r²SCAN+D3(BJ)+SOC gives AuGaSe2 [P42/m] an energy of formation of -0.4 eV per atom.
r²SCAN gives ScBiSbInO6 [R3] an energy of formation of -2.0 eV per atom.
optB88-vdW predicts that SrAlGaS4 [I222] has a highest zone-centre vibration of the computed cell of 458.0 cm⁻¹ and an energy of mixing from SrAl2S4 and SrGa2S4 in the I422 structure of 1.388 meV/atom.
LDA gives InGaGe2O7 [Imma] a mean electron mass of 0.20 electron masses.
GFN1-xTB (tight binding) gives InGa3P2As2 [R3m] (+3.38% shear deformation between [0001] and [1-100]) an energy relative to the unstrained cell of 2.321 meV/atom and a shear stress of 0.940 GPa.
PET-OMat-S (machine-learned potential) predicts that ordered HfTe1.5Se0.5 [Cm] (remark: doubtful: it includes the strain energy of another functional's geometry) has an energy of formation of -1.0 eV per atom.
LDA gives Ga2AlAsSb2 [I-4m2] (-2% uniaxial strain along [110]) a volume of 21 Å³ per atom.
HSE06 gives Sr2Mg2SiGe [P4mm] (-2.25% uniaxial strain along [110]) an energy relative to the unstrained cell of 3.544 meV/atom and a uniaxial stress, positive in tension of -1.985 GPa.
Measurements on unstrained CaGe2O5 (P1) find a volume of 11.28 Å³/atom (diffraction). r²SCAN+D3(BJ) predicts that titanite-type CaGe2O5 [C2/c] (-3% uniaxial strain along [010]) has a volume of 11 Å³ per atom.
HSE06 predicts that Rb4PI [R-3m] (remark: without LO-TO splitting) has a top optical phonon of 194 cm⁻¹.
When CuInSe2 (I-42d) is measured, the static permittivity is 13.6. GGA-PBEsol gives copper indium diselenide (CuInSe2) [I-42m] a static permittivity of 12.
r²SCAN gives TiPt2O6 [P-31m] (lattice fixed to that of HfPt2O6) a mean distance to the nearest neighbour of 2.042 Å and a mean distance from the Ti site to its 6 nearest neighbours of 2.050 Å.
MACE-MPA-0+D3(BJ) (machine-learned potential) gives Sb3AsS2Se4 [Cm] an energy of formation of -0.3 eV per atom.
PET-OMat-S (machine-learned potential) gives GeSiCSn [R3m] (remark: without LO-TO splitting) a top optical phonon of 698 cm⁻¹.
HSE06 predicts that HfTiMoCu [Imm2] has a volume of 16 Å³ per atom.
PET-OMAD-S (machine-learned potential) gives Al3PAs2 [P3m1] a shear modulus (Hill average) of 37.15 GPa, a Young's modulus (Hill average) of 95.12 GPa, an elastic constant C11 of 130.0 GPa, an elastic constant C12 of 48.07 GPa, an elastic constant C13 of 38.72 GPa and an elastic constant C33 of 138.2 GPa.